{"formula": "ordered Sn₀.₄Ge₀.₂Si₀.₄", "sg": "R3m", "xc": "DFT (LDA)", "formation energy [eV/atom]": 0.12}
{"formula": "L21-Ni₂TiAl", "xc": "PET-OMat-S (machine-learned potential)", "remark": "without LO-TO splitting", "highest zone-center phonon [cm-1]": 316}
{"formula": "Li6ZnO4", "sg": "P42/nmc", "case": "+0.5% biaxial strain in the (001) plane", "xc": "DFT-PBE", "lowest optical phonon at the zone centre (negative if imaginary) [cm⁻¹]": 134.1}
{"formula": "Fe2CoNi", "sg": "Pmm2", "case": "+2.4% shear strain between [001] and [010]", "xc": "DFT-PBEsol", "mean distance to the nearest neighbour [Å]": 2.455, "shortest distance from Ni to its first shell of neighbours [Å]": 2.457, "longest distance from Ni to its first shell of neighbours [Å]": 2.503}
{"formula": "ordered Si₀.₅Ge₀.₅", "sg": "P-6m2", "case": "1.5 GPa", "xc": "GFN1-xTB (tight binding)", "volume [Å³/atom]": 22.6}
{"formula": "AlB2-type tantalum diboride", "sg": "P6/mmm", "expt.": "bulk modulus = 336.3 GPa (AlB2-type hexagonal, powder, equation of state from high-pressure X-ray diffraction)", "xc": "PET-MAD-S 1.6 (machine-learned potential)", "bulk modulus [GPa]": 250}
{"formula": "copper germanide", "sg": "P-6m2", "case": "+1.5% (0001) biaxial strain", "xc": "DFT-PBE", "density of states within about 0.2 eV of the Fermi level [states/eV per atom]": 0.299, "mean Fermi velocity [10⁵ m/s]": 9.692, "mean in-plane stress, positive in tension [GPa]": 2.343}
{"formula": "PtAsF", "case": "free-standing 2D crystal, uniaxially strained in-plane by +3%, normal to a shortest lattice vector", "xc": "DFT (LDA)", "remark": "doubtful", "electron affinity [eV]": 4.49}
{"formula": "antifluorite potassium telluride", "xc": "HSE06@PBE", "theoretical smallest direct gap [eV]": 2.898}
{"formula": "SnSi7", "sg": "P-43m", "case": "+1% biaxial strain in the (001) plane", "xc": "MACE-MPA-0 (machine-learned potential)", "volume [Å³/atom]": 22.4}
{"formula": "Li₄GeCO₆", "sg": "C2", "case": "4 GPa", "xc": "SevenNet-l3i5 (machine-learned potential)", "volume [Å³/atom]": 9.7}
{"formula": "Fe₃CoNi₂", "sg": "C2/m", "case": "[001] axis strained uniaxially by +1%", "xc": "DFT-PBE", "lattice constant a [Å]": 7.855, "lattice constant b [Å]": 3.584, "lattice constant c [Å]": 5.054, "density [g/cm³]": 8.385, "mean distance to the nearest neighbour [Å]": 2.500, "shortest distance from Ni to its first shell of neighbours [Å]": 2.499}
{"formula": "Ga₃Al₂PAs₄", "sg": "R3m", "xc": "DFT (LDA)", "remark": "doubtful: it includes the strain energy of another functional's geometry", "formation energy [eV/atom]": -0.40}
{"formula": "TiMo₂", "sg": "Fmmm", "case": "[010] axis strained uniaxially by -1%", "xc": "DFT-PBE", "density of states within about 0.2 eV of the Fermi level [states/eV per atom]": 1.070, "mean Fermi velocity [10⁵ m/s]": 4.476, "energy relative to the unstrained cell [meV/atom]": 1.076, "uniaxial stress, positive in tension [GPa]": -1.907}
{"formula": "ordered Si₀.₁Ge₀.₉", "sg": "Imm2", "xc": "PET-OMat-S (machine-learned potential)", "bulk modulus [GPa]": 58}
{"formula": "PbBaZr2O6", "sg": "P4/mmm", "case": "-2% uniaxial strain along [100]", "xc": "DFT-HSE06", "theoretical band gap [eV]": 4.53}